formula, space group, case, functional, calculated smallest direct gap [eV], observed
PbSb2O6 (lead metaantimonate), "P-31m, No. 162", -, HSE06, 3.580, -
zinc blende aluminum monophosphide, "F-43m, No. 216", [001] axis strained uniaxially by +2.4%, HSE06@PBE, 4.019, unstrained AlP (F-43m): smallest direct gap 3.6 eV (298 K)
cubic antiperovskite Na3OCl, -, "+1.5% (001) biaxial strain, out-of-plane dimension fixed", LDA, 1.950, -
hexagonal dilithium peroxide, -, (11-20)-plane biaxial strain: -3%, GW (G₀W₀@PBE), 5.492, "unstrained LiO (P63/mmc): optical gap 3.0 eV (powder, 295 K, UV/Vis diffuse reflectance)"
C, Fd-3m, +0.8% biaxial strain in the (001) plane, PBE0@PBE, 7.400, "unstrained C (diamond, Fd-3m): smallest direct gap 7.3 eV"
B3 zinc monoxide, -, [001] axis strained uniaxially by -2%, PBE0@PBE, 3.136, "unstrained ZnO (zinc blende, F-43m): band gap 3.27 eV"
antifluorite Li2S, Fm-3m, +3% biaxial strain in the (110) plane, GW (G₀W₀@PBE), 5.697, -
cubic boron monoarsenide, -, at 6 GPa, PBE0@PBE, 4.787, "BAs (zinc blende, F-43m) at ambient pressure: smallest direct gap 4.12 eV (300 K, spectroscopic ellipsometry)"
CuAu-ordered Ga0.5Al0.5N, "P-4m2, No. 115", -, LDA, 3.018, -
Sc2GaN3, "I4/mmm, No. 139", -, LDA (VWN), 0.394, -
zinc blende ZnTe, -, (001)-plane biaxial strain: +1.5%, LDA, 0.963, unstrained ZnTe (F-43m): band gap 2.26 eV (bulk)
YCuO2, "R-3m, No. 166", fixed ScCuO2 cell, r2SCAN, 2.729, -